Calculated properties

the TaCu(10-10) surface (R-3m) (4.0 Å thin film) was studied in GGA-PBEsol, where its ⟨dNN⟩ equals 2.551 Å, its slab thickness d between the centres of the outermost atoms equals 2.760 Å and its minimum atomic pair distance r_min equals 2.493 Å.
Within GGA-PBE, the B2 HfRu(110) surface (Pm-3m) (13.8 Å thin film) is found to have a DOS within ~0.2 eV of EF of 0.548 states/eV per atom.
Within GGA-PBEsol, Cd substituting for Cu in Cu2NiTi3S8 (R-3m) (1 out of 4) is found to have a DOS within ~0.4 eV of EF of 0.482 states/eV per atom, a degree of spin polarisation around EF of 1.52 %, a net spin magnetic moment per cell of 1.591 μ_B and a maximum atom-resolved spin moment of 0.547 μ_B.
Within DFT-LDA, SnSiO4 (P21212) is found to have a theoretical Eg^dir of 2.557 eV.
Within PET-OMat-S (machine-learned potential), CrFeTe2 (P3m1) is found to have a bulk modulus of 50 GPa.
the PdNiSi2(010) surface (Pmc21) (5.9 Å thin film) was studied in GGA-PBE, where its DOS within ~0.2 eV of EF equals 0.570 states/eV per atom.
Tl2Ga2Se2TeS (Fmm2) was studied in GGA-PBEsol (remark: doubtful: the gap is so narrow that the bands may be inverted), where its electron effective mass equals 0.30 m_0.
Pb substituting for Al (site 3 of 5) in Al5P2As3 (R3m) (1 in 15) was studied in GGA-PBEsol (remark: doubtful: it relaxed to a cell whose proportions differ from the given one's by over 8%), where its net spin magnetic moment per cell equals 0.214 μ_B and its maximum atom-resolved spin moment equals 0.027 μ_B.
Within HSE, a slab cut parallel to the (11-20) plane of MgAl2Si2 (about 8 Å thick, orientation given in the ordered crystal's axes, with tin in place of the outermost aluminum) (remark: doubtful: this k-mesh is coarse for a metal) is found to have a WF of 4.5 eV.
beta-Co was studied in r2SCAN+rVV10, where its DOS within ~0.4 eV of EF equals 0.715 states/eV per atom, its degree of spin polarisation around EF equals -68.08 % and its maximum atom-resolved spin moment equals 1.858 μ_B. In the lab, Co (cubic close-packed (fcc), nanocrystalline, Fm-3m) shows an ordered moment of 1.8 μB (film, 21.6 nm, for Co, 300 K, SQUID magnetometry).
Within GGA-PBEsol, Mg3ZnF8 (Immm) is found to have a volume of 11 Å³ per atom.
Pt2AgZn (P4/mmm) was studied in DFT-LDA, where its DOS within ~0.2 eV of EF equals 0.346 states/eV per atom and its mean Fermi speed equals 8.998 10⁵ m/s.